Computed values

Compound	Symmetry	Case	Functional	Remark	Result	lab value
Zn2Sn3O8	C2/m, monoclinic	-	r2SCAN+D3(BJ)	-	average high-frequency dielectric constant 3.930; mean long-wavelength refractive index 1.982	-
Sc4SiSe3	I4/mmm, tetragonal	uniaxial strain ε = -1% along [100]	PBEsol	without LO-TO splitting	highest phonon wavenumber at q = 0 (without LO–TO splitting) 359 cm^-1	-
BeCdO2	I-42d, tetragonal	under an applied pressure of 6 GPa	PBEsol+D3(BJ)-ATM	-	minimum optical phonon frequency ω_min at the Γ point (imaginary modes negative) 119.0 cm^-1; average high-frequency dielectric constant 4.718; mean long-wavelength refractive index 2.172; ne − no -0.008	-
PdGeS3	C2/m, monoclinic	-	rVV10	-	E_form -0.45 eV per atom	-
BaAg2Sn2	I4/mmm	-	PBEsol	without LO-TO splitting	highest phonon wavenumber at q = 0 (without LO–TO splitting) 157 cm^-1	-
YGa2AlN4	Pmm2, orthorhombic	-	MS-PBEl	-	computed band gap 1.76 eV	-
In4GaAl3As8	P-4m2, tetragonal	-	PBEsol	-	minimum optical phonon frequency ω_min at the Γ point (imaginary modes negative) 35.41 cm^-1; orientation-averaged phonon thermal conductivity at 300 K 15.10 W/(m K); lattice thermal conductivity perpendicular to the c axis at 300 K 17.25 W/(m K); lattice thermal conductivity κL along c at 300 K 10.79 W/(m K); directionally averaged lattice thermal conductivity at 300 K without isotope scattering 15.13 W/(m K)	-
LiO	P4_2/mnm, tetragonal	+1.6% uniaxial deformation along [100], cell otherwise fixed	PBEsol	-	minimum optical phonon frequency ω_min at the Γ point (imaginary modes negative) 122.2 cm^-1	-
Ca4AsPF2	Pmm2	-	PBEsol	-	E_form -2.19 eV per atom	-
CdAl4P4Se	R3m, rhombohedral	-	HSE06	-	computed band gap 2.26 eV	-
NbRh2Al	P4/mmm	on the lattice of MoRh2Al	LDA	-	computed band gap 0.00 eV	-
TaNbTiN3	Amm2, orthorhombic	-	PBEsol+DMFT	-	maximum long-time d-shell magnetic moment in the paramagnetic phase 0.134 μ_B; largest unscreened (instantaneous) d-shell local moment 1.574 μ_B; mass enhancement factor 1.125	-
CGe5	P3m1, trigonal	-	r2SCAN	-	V/N 19.2 Å^3/atom	-
RbLi2Sb	Amm2, orthorhombic	-	CAM-B3LYP	-	computed band gap 3.44 eV	-
HgZnTe2	I-42d	at 1.5 GPa	HSE06	-	volumetric change -3.118 %	-
LiI	P-3m1, trigonal	uniaxial strain ε = -0.5% along [1-100]	DD-r2SCANH	-	computed minimum vertical band gap 6.696 eV	unstrained LiI (Fm-3m): band gap 5.9 eV
Sc2AgGa3	P3m1, trigonal	-	PET-OMat-S (machine-learned potential)	-	c44 56.86 GPa; ν_VRH 0.244; aggregate compressional wave velocity VP 4.929 km s⁻¹; polycrystalline shear wave velocity 2.868 km s⁻¹; elastic-constant Debye temperature TD 356.5 K	-
B2 AuMg	Pm-3m, cubic	(001)-plane biaxial strain: +0.75%	PBEsol	-	V/N 17.4 Å^3/atom	unstrained AuMg (Pm-3m): volume 17.31 Å³/atom (diffraction)
BaMgIn3	I-4m2, tetragonal	-	r2SCAN	-	minimum optical phonon frequency ω_min at the Γ point (imaginary modes negative) 48.69 cm^-1	-
MgZn5O6	C222, orthorhombic	-	RS-DDH+SOC	-	computed band gap 3.49 eV	-
La2PdCuGe2	P-6m2, hexagonal	-	r2SCAN+SOC	-	V/N 22.7 Å^3/atom	-
ordered Zn0.5Cd0.5N6	P1, triclinic	-	r2SCAN+D3(BJ)-ATM	-	computed band gap 3.37 eV	-
B7NP6	R3	-	TASK	-	hole eff. mass (directional harmonic avg.) 0.322 m_e	-
rhombohedral LaGaO3	R-3c	at 10 GPa	HSE06	-	computed band gap 6.10 eV	LaGaO3 (orthorhombic perovskite, Pnma) at ambient pressure: band gap 4.4 eV